Co3InN (Pm-3m): calculated and measured properties

Lattice constant a
- lab: 3.854 Å (powder diffraction)
- calculated, DFT-PBEsol: 3.791 Å
- calculated, DFT-PBE: 3.848 Å
- calculated, DFT-r2SCAN: 3.821 Å